{"compound": "TaSi4C5", "space_group": "P3m1", "method": "GGA-PBEsol", "volumetric mass density [g/cm^3]": 5.300, "mean NN distance [Å]": 1.912, "lattice parameter along the a axis [Å]": 3.122, "c-axis lattice parameter [Å]": 13.12, "Ta-site bond length averaged over the 4 nearest neighbours [Å]": 2.064}
{"compound": "BaIn4Si3", "space_group": "P4/mmm", "method": "revPBE", "near-Fermi-level density of states (DOS, window half-width ≈ 0.2 eV) [states/eV per atom]": 0.457}
{"compound": "FeMnNi6", "space_group": "P4/mmm", "method": "PET-OMat-S (machine-learned potential)", "second-order elastic constant C44 [GPa]": 133.2, "Poisson's ratio from the Hill-averaged bulk and shear moduli": 0.271, "polycrystalline P-wave velocity [km s⁻¹]": 5.859, "S-wave velocity of the polycrystalline material [km s⁻¹]": 3.284, "Debye temperature from elastic wave velocities [K]": 487.2}
{"compound": "As2Cu3K3", "space_group": "R-3m", "system": "+3% biaxial strain in the (0001) plane", "method": "SevenNet-0 (machine-learned potential)", "volume [Å³ per atom]": 25.8}
{"compound": "CaO6PbSrTi", "space_group": "I-4", "method": "MACE-MPA-0 (machine-learned potential)", "volume [Å³ per atom]": 13.3}
{"compound": "KS3Ta", "space_group": "R3m", "system": "at 2 GPa", "method": "MACE-MPA-0 (machine-learned potential)", "volume [Å³ per atom]": 22.7}
{"compound": "BCT-OZn", "system": "at 1.5 GPa", "method": "GGA-PBEsol", "calculated minimum vertical band gap [eV]": 0.706, "measured": "OZn (P63mc) at ambient pressure: band gap = 3.3 eV (298 K)"}
{"compound": "PdSi", "space_group": "I-4m2", "method": "GGA-PBE", "volume [Å³ per atom]": 15.8, "measured": "PdSi (Pnma): volume = 14.51 Å³/atom (diffraction)"}